Simulation summary

[r2SCAN+U] Zn5Fe18O32 in I-4 (remark: the magnetic order is undecided): site magnetic moment (max.) = 3.97 μB, μ_0M_s = 0.58 T, energy by which FM order is favored over the best competing order = -81 meV per magnetic atom
[r²SCAN] Ni₂Pd₁₆B₃ in C2/m (remark: the magnetic order is undecided): site magnetic moment (max.) = 0.86 μB, μ_0M_s = 0.00 T, abs(P(EF)) = 0.00 %, energy by which FM order is favored over the best competing order = -1 meV per magnetic atom
[r²SCAN] MnOsIrSn in F4̄3m: site magnetic moment (max.) = 3.85 μB, μ_0M_s = 0.00 T, abs(P(EF)) = 0.00 %, energy by which FM order is favored over the best competing order = -17 meV per magnetic atom
[r²SCAN] CoPdZrO₆ in P312: site magnetic moment (max.) = 0.75 μB, μ_0M_s = 0.00 T, energy by which FM order is favored over the best competing order = -9 meV per magnetic atom
[r2SCAN+U] Zn5CoMo6O24 in P-4m2 (remark: the magnetic order is undecided): site magnetic moment (max.) = 2.50 μB, μ_0M_s = 0.03 T, energy by which FM order is favored over the best competing order = 0.0 meV per magnetic atom
[r2SCAN+U] Fe₉(OH)₂₇·5H₂O in P1 (remark: the magnetic order is undecided): site magnetic moment (max.) = 4.05 μB, μ_0M_s = 0.09 T, energy by which FM order is favored over the best competing order = -111 meV per magnetic atom
[r2SCAN+U] Ti₃V₂O₈ in P4₂/nnm: site magnetic moment (max.) = 1.88 μB, μ_0M_s = 0.00 T, energy by which FM order is favored over the best competing order = -161 meV per magnetic atom
[r²SCAN] La₂Cr₂B₃ in R3̄m: site magnetic moment (max.) = 2.98 μB, μ_0M_s = 0.00 T, abs(P(EF)) = 0.00 %, energy by which FM order is favored over the best competing order = -346 meV per magnetic atom
[r2SCAN+rVV10] Cr4Sb2P3 in Pm (remark: the magnetic order is undecided): site magnetic moment (max.) = 2.92 μB, μ_0M_s = 0.11 T, abs(P(EF)) = 2 %, energy by which FM order is favored over the best competing order = -77 meV per magnetic atom
[r²SCAN] Ba₅CuC₂O₂ in C2/m (remark: the magnetic order is undecided): site magnetic moment (max.) = 0.03 μB, μ_0M_s = 0.00 T, abs(P(EF)) = 0.00 %
[r²SCAN] MgNiTi₄N₆ in P2₁/m (remark: the magnetic order is undecided): site magnetic moment (max.) = 0.73 μB, μ_0M_s = 0.06 T, abs(P(EF)) = 14 %, energy by which FM order is favored over the best competing order = 1 meV per magnetic atom
[r2SCAN+rVV10] TiTaBi₂ in P4/nmm: site magnetic moment (max.) = 1.18 μB, μ_0M_s = 0.00 T, abs(P(EF)) = 0.00 %, energy by which FM order is favored over the best competing order = -45 meV per magnetic atom
[r2SCAN+U] NiZr₂O₅ in P2₁/c (remark: the magnetic order is undecided): site magnetic moment (max.) = 1.64 μB, μ_0M_s = 0.26 T, energy by which FM order is favored over the best competing order = 0.0 meV per magnetic atom
[r²SCAN] MnCo3Ni4Si4 in P63/mmc: site magnetic moment (max.) = 2.85 μB, μ_0M_s = 0.00 T, abs(P(EF)) = 0.00 %, energy by which FM order is favored over the best competing order = -104 meV per magnetic atom
[r²SCAN] Mg₂ScTi₃S₈ in R3̄m (remark: the magnetic order is undecided): site magnetic moment (max.) = 0.79 μB, μ_0M_s = 0.00 T, abs(P(EF)) = 0.00 %, energy by which FM order is favored over the best competing order = -2 meV per magnetic atom
[r²SCAN] Zn₂TcO₄ in C222₁: site magnetic moment (max.) = 1.39 μB, μ_0M_s = 0.00 T, energy by which FM order is favored over the best competing order = -34 meV per magnetic atom
[r2SCAN+U] BaNi₂TiO₆ in Cmc2₁: site magnetic moment (max.) = 0.96 μB, μ_0M_s = 0.00 T, energy by which FM order is favored over the best competing order = -8 meV per magnetic atom
[r²SCAN] Th3SeS2 in P-6m2 (remark: the magnetic order is undecided): site magnetic moment (max.) = 0.06 μB, μ_0M_s = 0.03 T, abs(P(EF)) = 8 %, energy by which FM order is favored over the best competing order = 0.0 meV per magnetic atom
[r²SCAN] CuScAlO₄ in P2/c: site magnetic moment (max.) = 0.67 μB, μ_0M_s = 0.00 T, energy by which FM order is favored over the best competing order = -3.1 meV per magnetic atom
[r2SCAN+rVV10] Co₃Sb₄ in C2/m (remark: the magnetic order is undecided): site magnetic moment (max.) = 0.14 μB, μ_0M_s = 0.02 T, abs(P(EF)) = 5 %, energy by which FM order is favored over the best competing order = 0.0 meV per magnetic atom
[r2SCAN+rVV10] CoGaSn₂Sb₃ in R3̄m (remark: the magnetic order is undecided): site magnetic moment (max.) = 0.47 μB, μ_0M_s = 0.01 T, abs(P(EF)) = 56 %, energy by which FM order is favored over the best competing order = 0.0 meV per magnetic atom
[r²SCAN] MnCu4Sn in F-43m: site magnetic moment (max.) = 4.25 μB, μ_0M_s = 0.00 T, abs(P(EF)) = 0.00 %, energy by which FM order is favored over the best competing order = -54 meV per magnetic atom [observed: ordered moment = 4.7 μB (for Mn, at 22 K, by neutron diffraction)]
[r²SCAN] Ag₁₁Mg₁₁Fe₃AlO₃F₃₉ in P3 (remark: the magnetic order is undecided): site magnetic moment (max.) = 3.90 μB, μ_0M_s = 0.07 T, energy by which FM order is favored over the best competing order = -192 meV per magnetic atom
[r2SCAN+U] LiFeAsO₄ in I2₁2₁2₁: site magnetic moment (max.) = 3.35 μB, μ_0M_s = 0.00 T, energy by which FM order is favored over the best competing order = -2.9 meV per magnetic atom
[r²SCAN] MoCrGa₈ in Pm3̄m (remark: the magnetic order is undecided): site magnetic moment (max.) = 0.44 μB, μ_0M_s = 0.00 T, abs(P(EF)) = 0.00 %, energy by which FM order is favored over the best competing order = -3 meV per magnetic atom
[r2SCAN+U] LiSr6Cu2O9 in Immm (remark: the magnetic order is undecided): site magnetic moment (max.) = 0.34 μB, μ_0M_s = 0.00 T
[GGA-PBEsol] Ti₅Co₂AgC₅ in Pmma (remark: the magnetic order is undecided): site magnetic moment (max.) = 1.28 μB, μ_0M_s = 0.24 T, abs(P(EF)) = 40 %, energy by which FM order is favored over the best competing order = -1 meV per magnetic atom
[r²SCAN] Li₃MnO₄ in Pmn2₁ (remark: the magnetic order is undecided): site magnetic moment (max.) = 1.48 μB, μ_0M_s = 0.00 T, energy by which FM order is favored over the best competing order = 0.0 meV per magnetic atom
[r²SCAN] Mn₂Ga₆P in Pmm2: site magnetic moment (max.) = 3.49 μB, μ_0M_s = 0.00 T, abs(P(EF)) = 2 %, energy by which FM order is favored over the best competing order = -66 meV per magnetic atom
[r2SCAN+U] MnAlBO₅ in Pnma: site magnetic moment (max.) = 2.61 μB, μ_0M_s = 0.47 T, energy by which FM order is favored over the best competing order = 1 meV per magnetic atom
[r²SCAN] NdRu₂O₅ in Pbam (remark: 4f moments left out): site magnetic moment (max.) = 0.94 μB, μ_0M_s = 0.36 T, abs(P(EF)) = 99 %, energy by which FM order is favored over the best competing order = 4 meV per magnetic atom
[r2SCAN+U] Mn₆GeO₈ in I4̄: site magnetic moment (max.) = 4.11 μB, μ_0M_s = 0.00 T, energy by which FM order is favored over the best competing order = -144.6 meV per magnetic atom